monoclinic cobalt germanide (Co<sub>2</sub>Ge<sub>3</sub>) (C2/c) by PET-OMat-S (machine-learned potential) -> K<sub>0</sub> 115 GPa
Ba5Bi2OSe (P4/mmm) by HSE -> K<sub>0</sub> 34 GPa
wolframite InTaO<sub>4</sub> (P2/c) by r²SCAN -> K<sub>0</sub> 190 GPa [measured: bulk modulus 179 GPa (powder, X-ray diffraction under pressure)]
Ca4SSe3 (R-3m) by PET-MAD-S 1.6 (machine-learned potential) -> K<sub>0</sub> 53 GPa
Ca2Ir4ZnSi3 (P-4m2) by GGA-PBEsol -> K<sub>0</sub> 163 GPa
hexagonal NbMnGa intermetallic (P6<sub>3</sub>/mmc) by MACE-MPA-0 (machine-learned potential) -> K<sub>0</sub> 140 GPa
tetragonal strontium copper gold antimonide (Sr<sub>4</sub>CuAuSb<sub>2</sub>) (P4/mmm), at the lattice parameters of Sr<sub>4</sub>CuAuBi<sub>2</sub> by r²SCAN -> K<sub>0</sub> 34 GPa
tetragonal CaCuAsF (P4/nmm) by PET-MAD-S 1.6 (machine-learned potential) -> K<sub>0</sub> 72 GPa
tetragonal silver sodium indium selenide (AgNaIn<sub>2</sub>Se<sub>4</sub>) (I-42m) by PET-OMat-S (machine-learned potential) -> K<sub>0</sub> 36 GPa
SrIrNi (Imma) by GGA-PBEsol -> K<sub>0</sub> 127 GPa
trigonal Ti<sub>5</sub>Cu<sub>7</sub> intermetallic (P-3m1) by EAM (force field) -> K<sub>0</sub> 116 GPa
TiZr2C2 (Immm) by SevenNet-0 (machine-learned potential) -> K<sub>0</sub> 155 GPa